Calculated properties

cubic AlSb, +0.75% shear strain between [110] and [001] by hybrid DFT (HSE06) → calculated lowest direct band-gap energy E_dir 2.231 eV, energy relative to the unstrained structure 0.213 meV atom⁻¹, shear component of the stress tensor 0.310 GPa [experiment: unstrained AlSb (F-43m): smallest direct gap = 2.3 eV]
Sc₂SbS (space group R3̄m) by PET-OMat-S (machine-learned potential) → softest optical mode frequency at q = 0 (negative if unstable) 158.6 cm-1
In3GaN2As2 (space group Amm2) by vdW-DF2 → E_form 0.12 eV per atom
K2HSeI (space group P21/m) by DFT (r2SCAN) → D_calc 2.845 g/cm^3, mean distance to the closest neighbouring atom 2.482 Å, lattice constant a 6.978 Å, lattice parameter b 5.092 Å, unit-cell parameter c 9.439 Å, lattice parameter β (conventional cell) 97.09 °